DFT results

At the PBE0@PBE level, K2CaC2O6 [R-3m] (-2% biaxial strain in the (10-10) plane) shows a calculated band gap of 7.4 eV.

At the HSE level, C2K2Pd [P-3m1] (-1.2% uniaxial deformation along [0001]) shows a calculated band gap of 2.2 eV. As measured, C2K2Pd (P-3m1) has an optical gap of 2.55 eV (at the absorption edge's inflection point, at an unstated temperature, by diffuse reflectance, on a powder).

According to GGA-PBE, O6Pb2RuTi [I4/m] has a calculated band gap of 0.0 eV.

According to LDA, GeO3Ti [Amm2] has a calculated band gap of 2.0 eV.

According to HSE, ordered Ga0.75Al0.25N [R-3m] has a calculated band gap of 2.7 eV. As measured, Ga0.75Al0.25N (alloy) has an optical gap of 4.2 eV (film, nanostructure, 10 K, approximate absorption edge, waveguide layer in GaN quantum dot heterostructure, photoluminescence excitation).

According to rev-vdW-DF2, F2GeI2Sr [R-3m] has a calculated band gap of 2.2 eV.

At the r²SCAN level, Au2CaSi2 [I4/mmm] (P = 6 GPa) shows a calculated band gap of 0.0 eV.

At the WC level, antifluorite lithium telluride (P = 2 GPa) shows a calculated band gap of 2.2 eV.